Simulation summary

silver tetraiodobismuthate (AgBiI4) [Imma] by r2SCAN → mean atomic volume 40.3 A^3/atom
cubic cesium tin tribromide [Pm-3m], ε_biax = +1% in the (110) plane by LDA → mean atomic volume 37.7 A^3/atom
BiTe [P-3m1], +1.6% biaxial strain in the (0001) plane by PBE+D3(BJ) → mean atomic volume 34.2 A^3/atom [observed: unstrained BiTe (P-3m1): volume = 33.94 Å³/atom (diffraction)]
beta-quartz silicon dioxide, uniaxial [0001] strain of -2.25% by PBE → mean atomic volume 13.9 A^3/atom [observed: unstrained SiO2 (P6222): volume = 13.23 Å³/atom (diffraction)]
wurtzite GaN [P63mc] by LDA → mean atomic volume 11.2 A^3/atom [observed: volume = 11.52 Å³/atom (diffraction)]
rocksalt hafnium mononitride by SCAN → mean atomic volume 11.4 A^3/atom [observed: volume = 11.53 Å³/atom (diffraction)]
Mo2ZrSi2 [I4/mmm] by SevenNet-l3i5 (machine-learned potential) → mean atomic volume 16.7 A^3/atom
Al4TeSe2S [P3m1] by r²SCAN+D3(BJ) → mean atomic volume 25.5 A^3/atom
InGaSe2 [P6_3mc], ε_biax = -0.5% in the (0001) plane by PET-OMat-S+D3(BJ) (machine-learned potential) → mean atomic volume 26.8 A^3/atom
Sr3O2Se [I4/mmm] by vdW-DF-cx → mean atomic volume 22.3 A^3/atom
Cu5Ni2Pt [Pm], external pressure of 6 GPa by MACE-MPA-0 (machine-learned potential) → mean atomic volume 11.8 A^3/atom
KTlCr2F6 [Fm-3m], +3% biaxial strain in the (001) plane by PBEsol → mean atomic volume 14.8 A^3/atom
hcp Ru [P63/mmc], at 8 GPa by rSCAN → mean atomic volume 13.2 A^3/atom [observed: Ru (P63/mmc) at ambient pressure: volume = 13.57 Å³/atom (diffraction)]
Ag2BiPO6 [R3], +2.4% uniaxial strain along [0001] by SevenNet-l3i5 (machine-learned potential) → mean atomic volume 13.5 A^3/atom
orthorhombic perovskite rubidium niobate, ε_biax = -3% in the (001) plane by PBEsol → mean atomic volume 12.9 A^3/atom [observed: unstrained RbNbO3 (Amm2): volume = 13.63 Å³/atom (300 K, diffraction)]
KB2C6 [Amm2] by PET-OMat-S (machine-learned potential) → mean atomic volume 14.0 A^3/atom